| Compound | Symmetry | Case | Functional | Remark | Result | measured |
|---|---|---|---|---|---|---|
| Mg$_3$CdZn$_2$Te$_6$ | Cm | substitutional Li impurity at the Zn site (site 1 of 2), 16.7% Li-doped | DFT (PBEsol) | - | calculated widest band gap in the vicinity of the Fermi level 1.625 eV; calculated E$_{gap}$ (HOMO-LUMO) 0.000 eV | - |
| AsS$_2$ | P2$_1$ | - | r2SCAN meta-GGA | - | calculated widest band gap in the vicinity of the Fermi level 1.456 eV; calculated E$_{gap}$ (HOMO-LUMO) 1.456 eV | - |
| Bi$_2$Sb$_4$STe$_8$ | P1 | - | OFR2 | - | calculated widest band gap in the vicinity of the Fermi level 0.268 eV; calculated E$_{gap}$ (HOMO-LUMO) 0.268 eV | - |
| GeI2 | P63mc | Ga substituting for Ge, 1 in 8 | rVV10 | doubtful: the moment doesn't fit the electron count, so bands are partly filled on this k-mesh | calculated widest band gap in the vicinity of the Fermi level 1.268 eV; calculated E$_{gap}$ (HOMO-LUMO) 0.000 eV | undoped GeI2 (P-3m1): band gap 2.59 eV (optical measurement) |
| Cs$_3$MoO$_3$F$_3$ | R3 | substitutional P impurity at the O site, 1 out of 9 | HSE06 hybrid DFT | - | calculated widest band gap in the vicinity of the Fermi level 1.610 eV; calculated E$_{gap}$ (HOMO-LUMO) 1.610 eV; total magnetic moment per cell 1 Bohr magnetons; largest atomic spin magnetic moment 0.507 Bohr magnetons | - |
| Ta$_3$VN$_4$ | P$\bar{6}$m2 | neutral interstitial O atom, supercell size: 32 atoms | TPSSh | - | calculated widest band gap in the vicinity of the Fermi level 0.324 eV; calculated E$_{gap}$ (HOMO-LUMO) 0.324 eV | - |
| Rb$_2$PdCl$_4$F$_2$ | C2/m | substitutional K impurity at the Rb site, 1 out of 8 | HSE12 | - | calculated widest band gap in the vicinity of the Fermi level 3.057 eV; calculated E$_{gap}$ (HOMO-LUMO) 3.057 eV | - |
| tetragonal Cu$_2$CdGeSe$_4$ | - | substitutional Sr impurity at the Cd site, 1 out of 4 | TPSSh | - | calculated widest band gap in the vicinity of the Fermi level 0.639 eV; calculated E$_{gap}$ (HOMO-LUMO) 0.639 eV | undoped Cu2CdGeSe4 (stannite, I-42m): band gap 1.29 eV (300 K, indirect) |
| Rb$_2$KTlI$_4$ | P2/m | neutral K antisite on the Rb site (site 1 of 2), supercell size: 32 atoms | SOGGA | - | calculated widest band gap in the vicinity of the Fermi level 3.351 eV; calculated E$_{gap}$ (HOMO-LUMO) 3.351 eV | - |
| 3R-AgInO$_2$ | - | substitutional Ru impurity at the Ag site, 1 out of 7 | DD-r²SCANH | - | calculated widest band gap in the vicinity of the Fermi level 0.724 eV; calculated E$_{gap}$ (HOMO-LUMO) 0.724 eV; total magnetic moment per cell 3 Bohr magnetons | AgInO2 (R-3m): optical gap 2.1 eV (from a Tauc plot, at an unstated temperature, by diffuse reflectance, on a powder) |
| NaLiTa$_2$S$_4$ | P$\bar{3}$m1 | - | DFT-LDA | - | calculated widest band gap in the vicinity of the Fermi level 0.574 eV; calculated E$_{gap}$ (HOMO-LUMO) 0.574 eV | - |
| ordered PtS$_{0.75}$Se$_{1.25}$ | - | substitutional Sb impurity at the Pt site (site 3 of 4) in a sheet, 1 out of 12 | DFT (PBEsol) | - | calculated widest band gap in the vicinity of the Fermi level 1.228 eV; calculated E$_{gap}$ (HOMO-LUMO) 0.000 eV | - |
| Mg$_3$BN$_3$ | P4/mmm | substitutional Ni impurity at the B site, 1 out of 4 | DFT (PBEsol) | - | calculated widest band gap in the vicinity of the Fermi level 1.152 eV; calculated E$_{gap}$ (HOMO-LUMO) 0.000 eV | - |
| ordered AlP$_{0.2}$Sb$_{0.8}$ | I$\bar{4}$ | neutral Sb antisite on the P site, supercell size: 40 atoms | vdW-DF-cx | - | calculated widest band gap in the vicinity of the Fermi level 1.087 eV; calculated E$_{gap}$ (HOMO-LUMO) 1.087 eV | - |
| YP$_5$ | P2$_1$/m | substitutional Ca impurity at the Y site, 1 out of 6 | HSE06 hybrid DFT | - | calculated widest band gap in the vicinity of the Fermi level 0.483 eV; calculated E$_{gap}$ (HOMO-LUMO) 0.000 eV | - |
| Na$_2$CdTiO$_4$ | I$\bar{4}$ | - | HSE06 hybrid DFT | - | calculated widest band gap in the vicinity of the Fermi level 4.345 eV; calculated E$_{gap}$ (HOMO-LUMO) 4.345 eV | - |
| BaB$_2$PbO$_6$ | R$\bar{3}$ | substitutional S impurity at the O site, 1 out of 24 | DFT (PBEsol) | doubtful | calculated widest band gap in the vicinity of the Fermi level 2.527 eV | - |
| AlBNP | R3m | neutral vacant P site, supercell size: 64 atoms | TASK | doubtful: the moment doesn't fit the electron count, so bands are partly filled on this k-mesh | calculated widest band gap in the vicinity of the Fermi level 1.006 eV; calculated E$_{gap}$ (HOMO-LUMO) 0.000 eV | - |
| PNF$_2$ | Cmc2$_1$ | - | DFT-LDA | - | calculated widest band gap in the vicinity of the Fermi level 5.912 eV; calculated E$_{gap}$ (HOMO-LUMO) 5.912 eV | - |
| LiCd$_2$AlSe$_4$ | I$\bar{4}$ | - | HSE06 hybrid DFT | - | calculated widest band gap in the vicinity of the Fermi level 2.711 eV; calculated E$_{gap}$ (HOMO-LUMO) 2.711 eV | - |
| InAl$_4$BAs$_6$ | P3m1 | - | HSE06 hybrid DFT | - | calculated widest band gap in the vicinity of the Fermi level 0.224 eV; calculated E$_{gap}$ (HOMO-LUMO) 0.224 eV | - |
| Hg$_2$Zn$_2$Se$_3$Te | P$\bar{4}$m2 | neutral Se antisite on the Te site, supercell size: 32 atoms | HISS | doubtful | calculated widest band gap in the vicinity of the Fermi level 0.807 eV | - |
| TeO$_3$ | R$\bar{3}$c | substitutional Li impurity at the Te site, 1 out of 8 | DFT (PBEsol) | - | calculated widest band gap in the vicinity of the Fermi level 0.924 eV; calculated E$_{gap}$ (HOMO-LUMO) 0.000 eV | undoped TeO3 (VF3-type rhombohedral (phase I, beta-TeO3), R-3c): band gap 3.25 eV (powder) |
| Al$_2$S$_2$Se | I4$_1$md | neutral vacant Se site, supercell size: 40 atoms | DFT (PBEsol) | - | calculated widest band gap in the vicinity of the Fermi level 2.552 eV; calculated E$_{gap}$ (HOMO-LUMO) 2.552 eV | - |